{"formula": "YAlN2", "sg": "Pna21", "case": "Pb substituting for Y, 1 in 8", "xc": "HSE06", "calculated widest band gap in the vicinity of the Fermi level [eV]": 1.127, "calculated energy of the lowest unoccupied state relative to the highest occupied state [eV]": 0.848, "total spin moment ms of the cell [Bohr magnetons]": 1, "max. atomic spin moment ms [Bohr magnetons]": 0.254}
{"formula": "Sc3P", "sg": "Pnma", "case": "(010) slab, film 12.4 angstroms in thickness", "xc": "PBEsol", "work function φ [eV]": 3.27}
{"formula": "Na2FrSbS4", "sg": "I-42m", "case": "(100) slab, film 7.3 angstroms in thickness", "xc": "HSE06", "calculated VBM–CBM gap [eV]": 3.38}
{"formula": "LiNbO3-type SnZnO3", "sg": "R3c", "experiment": "band gap = 3.4 eV", "xc": "PBEsol", "calculated VBM–CBM gap [eV]": 1.28}
{"formula": "B4CO4", "sg": "I-4", "case": "(110) slab, film 8.1 angstroms in thickness", "xc": "PBEsol", "surface energy γ [J m-2]": 1.27}
{"formula": "TlKO", "sg": "C2/m", "experiment": "volume = 23.41 Å³/atom (diffraction)", "xc": "PBEsol", "volume [Å^3/atom]": 22.8}
{"formula": "Ni8P", "sg": "I4/mmm", "case": "(101) slab, film 9.4 angstroms in thickness", "xc": "HSE06", "remark": "doubtful: the cells may be in different spin or electronic states, so their differences needn't come from the stated change", "total magnetic moment per atom [μB/atom]": 0.72}
{"formula": "Zr5CaN6", "sg": "C2/m", "case": "(010) slab, film 14.6 angstroms in thickness", "xc": "LDA", "remark": "doubtful: it includes the strain energy of another functional's geometry", "surface energy γ [J m-2]": 3.52}
{"formula": "NiScLaP2", "sg": "P63mc", "xc": "PBEsol", "compression modulus [GPa]": 115}
{"formula": "kotulskite (PdTe)", "sg": "P63/mmc", "xc": "SG4", "density of states within about 0.4 eV of the Fermi energy [states/eV per atom]": 0.508}
{"formula": "Ba2ZrTiO6", "sg": "Fm-3m", "case": "In substituting for Ti, 1 in 4", "xc": "BEEF-vdW", "remark": "doubtful", "total spin moment ms of the cell [Bohr magnetons]": 0.345, "max. atomic spin moment ms [Bohr magnetons]": 0.027}
{"formula": "Ta2N", "sg": "P-31m", "case": "Sc substituting for Ta, 1 in 18", "xc": "HSE06", "remark": "doubtful: it includes the strain energy of another functional's geometry", "substitution energy [eV]": -0.76}
{"formula": "ZnIr3Hf4", "sg": "I4/mmm", "xc": "r2SCAN", "density of states within about 0.4 eV of the Fermi energy [states/eV per atom]": 0.505}
{"formula": "Sn2Ti2ZrSe10", "sg": "C2/m", "case": "nanosheet, number of layers: 1", "xc": "r2SCAN+D3(BJ)", "E_vac − E_VBM [eV]": 5.87}
{"formula": "In12AgMg3", "sg": "P4/mmm", "xc": "r2SCAN", "formation energy per atom [eV atom⁻¹]": -0.04}
{"formula": "NbVO4", "sg": "C2/m", "case": "(001) slab, film 12.5 angstroms in thickness", "xc": "PBEsol", "total magnetic moment per atom [μB/atom]": 0.33}
{"formula": "CuMo", "sg": "P4/mmm", "case": "W atom occupying a Mo lattice site, on 1 of 16 sublattice sites", "xc": "PBEsol", "density of states within about 0.4 eV of the Fermi energy [states/eV per atom]": 0.663}
{"formula": "MgB7", "sg": "C2/m", "case": "Cd atom occupying a B lattice site (site 2 of 5), on 1 of 56 sublattice sites", "xc": "LDA", "remark": "doubtful: it includes the strain energy of another functional's geometry", "substitution energy [eV]": 6.22}
{"formula": "1T-VSe2", "case": "Cd atom occupying a vanadium lattice site, on 1 of 9 sublattice sites", "xc": "rVV10", "remark": "doubtful", "spin polarization near the Fermi level [%]": 13.63, "total spin moment ms of the cell [Bohr magnetons]": 1.187, "max. atomic spin moment ms [Bohr magnetons]": 0.665}
{"formula": "NiSrF6", "sg": "R-3m", "case": "(11-20) slab, film 10.7 angstroms in thickness", "xc": "HSE06", "E_vac − E_VBM [eV]": 10.82}
{"formula": "ordered Hf0.5Zr0.5Ni2", "sg": "F-43m", "case": "neutral Hf-on-Ni antisite, calculated in a cell of 24 atoms", "xc": "optB86b-vdW", "density of states within about 0.4 eV of the Fermi energy [states/eV per atom]": 0.921}
{"formula": "Zn3Cu2Hf3", "sg": "P-62m", "case": "neutral vacant Cu site, calculated in a cell of 24 atoms", "xc": "r2SCAN", "average outward displacement of the defect's nearest neighbors [angstrom]": -0.050, "largest host-atom relaxation distance [angstrom]": 0.122}
{"formula": "B-Ta2O5", "sg": "C2/c", "case": "(001) surface, 8.1 Å film", "xc": "r2SCAN-L", "remark": "doubtful: it includes the strain energy of another functional's geometry", "surface energy γ [J m-2]": 1.71}
{"formula": "InSc2S", "sg": "R-3m", "xc": "PBEsol", "compression modulus [GPa]": 82}